DFT results

We ran PET-MAD-S 1.6 (machine-learned potential) on tetragonal CuTlTe2 [No. 122] (-0.5% biaxial strain in the (001) plane) (remark: without LO-TO splitting) and found that its highest zone-center phonon frequency is 180 cm-1.
We ran HSE on CuSiAsSe [R3m] (remark: without LO-TO splitting) and found that its highest zone-center phonon frequency is 487 cm-1.
When ZnInGaSe4 [I-4] is calculated with GGA-PBEsol (remark: without LO-TO splitting), the highest zone-center phonon frequency is 257 cm-1.
We ran r2SCAN+D3(BJ) on rhombohedral Li2ReCl6 [No. 148] (remark: without LO-TO splitting) and found that its highest zone-center phonon frequency is 345 cm-1.
We ran vdW-DF2 on tetragonal Ge5S2Se3 [No. 139] (remark: without LO-TO splitting) and found that its highest zone-center phonon frequency is 224 cm-1.
We ran rVV10 on rhombohedral GaTe [No. 166] (+0.75% uniaxial strain along [11-20]) (remark: without LO-TO splitting) and found that its highest zone-center phonon frequency is 265 cm-1. When unstrained GaTe (monoclinic layered, C2/m) is measured, the highest zone-centre phonon is 283 cm⁻¹ (single crystal, 300 K, micro-Raman).
When tetragonal Ta4N3 [No. 139] (+0.8% uniaxial strain along [001]) is calculated with HSE (remark: without LO-TO splitting), the highest zone-center phonon frequency is 625 cm-1.
We ran GGA-PBEsol on orthorhombic Li5Ag3 [No. 65] (remark: without LO-TO splitting) and found that its highest zone-center phonon frequency is 413 cm-1.
When trigonal Li2TeF6 [No. 162] is calculated with AM05 (remark: without LO-TO splitting), the highest zone-center phonon frequency is 510 cm-1.
We ran HSE on TaGaP [P4/nmm] (on the lattice of TaSiP) (remark: without LO-TO splitting) and found that its highest zone-center phonon frequency is 373 cm-1.
When Ca2ScRuO6 [Fm-3m] is calculated with HSEsol (remark: not the ground state; without LO-TO splitting), the highest zone-center phonon frequency is 916 cm-1.
When BaHfBi2 [R-3m] (-2% biaxial strain in the (0001) plane) is calculated with GGA-PBEsol (remark: without LO-TO splitting), the highest zone-center phonon frequency is 131 cm-1.